Calculated properties

- MoPt₂ (space group Immm, orthorhombic), +1.6% (100) biaxial strain: HSE06 DOS within ~0.2 eV of E_F 0.496 states/eV per atom, average v_F 6.428 10⁵ m/s, total energy per atom referenced to zero strain 13.95 meV atom⁻¹, average in-plane stress (σ_xx + σ_yy)/2 (tensile > 0) 9.255 GPa
- InAlBAs3 (space group Pmn21): optB88-vdW (remark: doubtful: it includes the strain energy of another functional's geometry) enthalpy of formation -0.1 eV per atom
- Li₂Ta₂SeS₃ (space group P3m1, trigonal), under uniaxial strain of +1.5% in the [1-100] direction: PBEsol total energy per atom referenced to zero strain 1.997 meV atom⁻¹, applied uniaxial stress (σ > 0 for tension) 2.679 GPa
- GaAl₃SbAs₃ (space group R3m, rhombohedral), -3.6% [1-100] uniaxial strain, lateral dimensions fixed: GFN1-xTB (tight binding) frequency of the lowest Γ-point optical mode (negative values denote imaginary frequencies) 11.91 cm⁻¹
- CaC2-type YC₂, under uniaxial strain of -1% in the [110] direction: MS2 DOS within ~0.2 eV of E_F 0.254 states/eV per atom, average v_F 9.306 10⁵ m/s
- Nb (space group Im-3m): SG4 atomic volume 17 Å³/atom; vs measured: volume = 17.98 Å³/atom (diffraction)
- CdPdAu₆ (space group I4/mmm, tetragonal), under 6 GPa: MS-B86bl DOS within ~0.2 eV of E_F 0.301 states/eV per atom
- LiYTe₂ (space group P3m1, trigonal): PBEsol enthalpy of formation -1.3 eV per atom
- Gd3KNa2S6 (space group C2/m): r²SCAN K_0 46 GPa
- InAl5As3Sb3 (space group P3m1), -1% biaxial strain in the (11-20) plane: PBEsol atomic volume 26 Å³/atom
- Hf₂N₂Se (space group Immm, orthorhombic): HSE06 calculated min. direct gap 2.943 eV
- Hf₃S₂Se₃Te (space group P3m1, trigonal): rVV10 atomic volume 26 Å³/atom
- Li₂YAlSe₂S₂ (space group C2, monoclinic): PBEsol calculated bandgap 2.6 eV
- ScZr2HgN (space group P4/mmm): r2SCAN+D3(BJ)+SOC enthalpy of formation -1.1 eV per atom
- Sc₄PSe₃ (space group Pm-3m, cubic), +1% (111) biaxial strain: HSE06 (remark: doubtful) DOS within ~0.2 eV of E_F 0.471 states/eV per atom
- Nb₅Cr (space group Cmmm, orthorhombic): MACE-MPA-0 (machine-learned potential) frequency of the lowest Γ-point optical mode (negative values denote imaginary frequencies) 112.1 cm⁻¹
- Cd₆HgTe₇ (space group R3m, rhombohedral): r²SCAN frequency of the lowest Γ-point optical mode (negative values denote imaginary frequencies) 15.07 cm⁻¹, isotropic average of the lattice thermal conductivity tensor at 300 K 2.273 W m-1 K-1, κ_ph(300 K) perpendicular to the c axis 2.405 W m-1 K-1, c-axis κ_lat at 300 K 2.010 W m-1 K-1, average κ_L at 300 K (isotopically pure) 2.297 W m-1 K-1
- NiHf (space group P2₁/m, monoclinic): AM05 atomic volume 16 Å³/atom
- YVOSe2 (space group C2/m), at 2.5 GPa: LDA calculated bandgap 0.0 eV
- half-Heusler VCoGe: PBEsol+DMFT calculated bandgap 0.6 eV
- Na₃AuSe₂ (space group R-3c, rhombohedral): GW (G0W0 from HSE06) calculated bandgap 3.8 eV
- pyrite-type MgO₂: RS-DDH calculated bandgap 8.2 eV; vs measured: MgO2 (Pa-3): optical gap = 4.41 eV (nanostructure, UV-Vis absorption)
- Zr2TaIn (space group P4/mmm): r²SCAN enthalpy of formation -0.2 eV per atom
- CeHg (space group Pm-3m, cubic): PET-OMat-S (machine-learned potential) atomic volume 30 Å³/atom; vs measured: volume = 27.61 Å³/atom (diffraction)
- Y₂Cu₂In (space group Immm, orthorhombic), cell parameters taken from Y₂Ir₂In: HSE06 calculated bandgap 0.0 eV
- InAl3Sb2As2 (space group Cm): r²SCAN atomic volume 27 Å³/atom
- BeMg₂Zn₂Te₅ (space group R3m, rhombohedral), under uniaxial strain of -1.2% in the [1-100] direction: PBEsol (remark: without LO-TO splitting) highest phonon wavenumber at q = 0 (without LO–TO splitting) 470 cm⁻¹
- Sn₂GeS₃ (space group Cm, monoclinic): PBEsol atomic volume 22 Å³/atom
- MgGeTeO₆ (space group P312, trigonal): r²SCAN enthalpy of formation -1.8 eV per atom
- PtCuAl2 (space group I4/mmm): rVV10 DOS within ~0.2 eV of E_F 0.223 states/eV per atom, average v_F 11.24 10⁵ m/s
- YPt3P (space group P4mm): PBEsol K_0 190 GPa
- Cd₅MgS₄Te₂ (space group P3m1, trigonal): PBEsol (remark: without LO-TO splitting) highest phonon wavenumber at q = 0 (without LO–TO splitting) 346 cm⁻¹